Computed values

DFT-HSE06 gives Ga2LaSb (P4/mmm, No. 123) a calculated VBM–CBM gap of 0.00 eV. DFT-PBEsol gives wurtzite beryllium oxide (P63mc, No. 186) (uniaxial strain ∥ [1-100]: +1%) a mean atomic volume of 6.9 Å³/atom. Experiment gives unstrained BeO (P63mc) a volume of 6.90 Å³/atom (diffraction). rev-vdW-DF2 predicts that 3C-silicon carbide (F-43m, No. 216) has a mean atomic volume of 10.5 Å³/atom. As measured, it has a volume of 10.35 Å³/atom (diffraction). DFT-PBEsol predicts that Ti5NbC3N3 (P3m1) has a B0 of 290 GPa. r²SCAN+rVV10+SOC gives Tl2MgSrCl6 (R-3, No. 148) (remark: doubtful) an electron band mass of 0.94 m_0. DFT-r2SCAN predicts that SnCd2S2Se (P3m1, No. 156) has a mean atomic volume of 22.6 Å³/atom. DFT-HSE06 gives NbMgSb (P4/nmm, No. 129) an electronic DOS in a window of about ±0.2 eV centered on the Fermi energy of 0.366 states/eV per atom. DFT-r2SCAN predicts that HfMgAl2 (P4/mmm) (on the lattice of HfZnAl2) has an average distance from each atom to its closest neighbor of 2.844 Å and a mean Mg-site bond distance (CN = 12) of 2.849 Å. DFT (LDA) predicts that Zn2InMg (Cmmm, No. 65) has an electronic DOS in a window of about ±0.2 eV centered on the Fermi energy of 0.336 states/eV per atom and a Fermi-surface average of vF of 12.08 10⁵ m/s. DFT-PBEsol gives Cu2AuAg5 (I4/mmm, No. 139) a B0 of 135 GPa. DFT-r2SCAN predicts that W5AlTa4 (P4/mmm, No. 123) (+1% biaxial strain parallel to (001), zero out-of-plane strain) has an average distance from each atom to its closest neighbor of 2.788 Å, a minimum first-shell distance around W of 2.706 Å and a maximum distance from W to its first-shell neighbors of 3.310 Å. DFT-PBEsol gives RhCoNb10 (C2/m, No. 12) (remark: doubtful: the cell and its end members may not have kept one structure) an E_mix (ref. Nb5Rh and Nb5Co, both Cmmm) of 3.094 meV/atom. PET-OMat-S (machine-learned potential) predicts that CuPt2W (Pmmm, No. 47) has a formation energy from the elements of -0.21 eV/atom. PET-MAD-S 1.6 (machine-learned potential) gives HgMg3S3Te (Pmm2, No. 25) a formation energy from the elements of -1.20 eV/atom. SevenNet-0 (machine-learned potential) gives ZrSr6O8 (Fm-3m, No. 225) a mean atomic volume of 17.8 Å³/atom. AM05 gives Mg5Cd2Se7 (R3m, No. 160) a hole effective mass (harmonic mean over directions) of 0.494 m_0. DFT-PBEsol gives AlGa4As3Sb2 (R3m, No. 160) (biaxially strained by -2.4% in the (10-10) plane) a mean atomic volume of 24.2 Å³/atom. DFT-PBEsol predicts that Sc3FeO (Pm-3m) (-0.5% biaxial strain in the (111) plane) has an electronic DOS in a window of about ±0.2 eV centered on the Fermi energy of 1.113 states/eV per atom, a spin polarization around the Fermi energy of 19.64 %, a maximum local spin moment of 2.160 Bohr magnetons, an energy relative to the unstrained structure of 0.494 meV/atom and an avg. in-plane stress (+ = tension) of -1.080 GPa. DFT-r2SCAN gives In3GaAs3Sb (Pm) a formation energy from the elements of -0.32 eV/atom. DFT-HSE06 gives Au3Fe (Pmmn, No. 59) a mean atomic volume of 16.8 Å³/atom. DFT-PBEsol gives SnHf2GeO8 (Cmmm, No. 65) an electron band mass of 0.34 m_0. DFT (LDA) gives thortveitite-type indium disilicate a mean atomic volume of 11.7 Å³/atom. Measurements on it find a volume of 11.89 Å³/atom (300 K, diffraction). OFR2 predicts that AlScSe2O6F2 (Pm, No. 6) has a hole effective mass (harmonic mean over directions) of 2.205 m_0. G0W0+BSE predicts that NaBaSeF (P4/nmm) has a n at 589 nm including e–h interaction of 2.006. DFT-PBEsol gives ZnMg5O6 (R32, No. 155) a mean atomic volume of 11.1 Å³/atom. DFT-PBEsol gives Ba3WO6 (R-3) a C44 of 18.45 GPa, a Γ-point frequency of the computational cell's topmost phonon branch of 754.0 cm⁻¹, a polycrystalline Poisson's ratio ν (Hill average) of 0.379, a longitudinal sound velocity vl (polycrystalline) of 4.355 km/s, an isotropic aggregate VS of 1.924 km/s and an elastic-constant Debye temperature TD of 246.4 K. r²SCAN+rVV10 predicts that CoFCl (P21/m, No. 11) has a formation energy from the elements of -1.62 eV/atom. DFT-r2SCAN gives Mo2Ti3 (R-3m, No. 166) (biaxially strained by -1% in the (0001) plane) a relative change in the (0001) interplanar spacing of 0.833 %. PET-OMat-S (machine-learned potential) predicts that PtLaNAs (P4/nmm, No. 129) has a mean atomic volume of 18.6 Å³/atom. rev-vdW-DF2 predicts that ZnBeI3Br (P1, No. 1) (remark: doubtful: it includes the strain energy of another functional's geometry) has a formation energy from the elements of -0.91 eV/atom. DFT-PBEsol predicts that NiRu (Pm-3m) (on the lattice of NiMn) (remark: without LO-TO splitting) has a highest-frequency Γ mode without LO–TO splitting of 242 cm⁻¹. GW (G0W0@r²SCAN) gives GeSi7 (Cm) (-1.6% biaxial strain in the (001) plane) a calculated VBM–CBM gap of 1.00 eV.